Calculated properties

## B2 PdAl, ε_biax = +1.2% in the (001) plane
HISS results
remark: doubtful: the k-mesh, or the interpolation on it, may be too coarse
frequency of the lowest Γ-point optical mode (negative values denote imaginary frequencies): 225.1 1/cm

## BiSbAlS4I [Cm]
rVV10 results
conduction-band effective mass: 0.42 m₀

## NaRbTe [P-62m]
N12 results
hole conductivity effective mass (directional harmonic mean): 0.986 m₀

## Sn₂As₂Te₅ [No. 164], ε_biax = +1% in the (0001) plane
revPBE0 results
remark: doubtful
calculated band gap: 0.76 eV

## Li₂Cu₂TiS₄ [No. 121]
GGA-PBEsol results
conduction-band effective mass: 1.70 m₀

## Zr₂NbIr₂ [No. 71]
GGA-PBEsol results
cell volume per atom: 18.7 Å3/atom

## AgCuAl₂ [No. 47]
PET-OMAD-S (machine-learned potential) results
heat of formation: -0.12 eV atom⁻¹

## AlN [No. 225], ε_biax = -0.5% in the (001) plane
HSE06 results
calculated E_g^dir: 7.381 eV
experiment: AlN (F-43m): smallest direct gap 5.93 eV (film, spectroscopic ellipsometry)

## In₂Bi₂Te₅ [No. 164]
rVV10 results
average DOS within approximately ±0.2 eV of the Fermi level: 0.401 states/eV per atom
Hill shear modulus: 12.88 GPa
E_Hill: 34.60 GPa
elastic stiffness constant C11: 57.85 GPa
elastic stiffness constant C12: 25.57 GPa
elastic stiffness constant C13: 29.88 GPa

## NbAg [No. 129]
HISS results
average DOS within approximately ±0.2 eV of the Fermi level: 0.586 states/eV per atom

## pyrite-type GeN₂ [No. 205], ε_biax = +1% in the (001) plane
RS-DDH results
calculated band gap: 3.58 eV

## WPtCu [P4/nmm], +1% biaxial strain in the (110) plane
HISS+SOC results
average DOS within approximately ±0.2 eV of the Fermi level: 0.294 states/eV per atom
strain energy per atom: 2.178 meV per atom
mean in-plane stress σ_∥ (positive = tensile): 2.461 GPa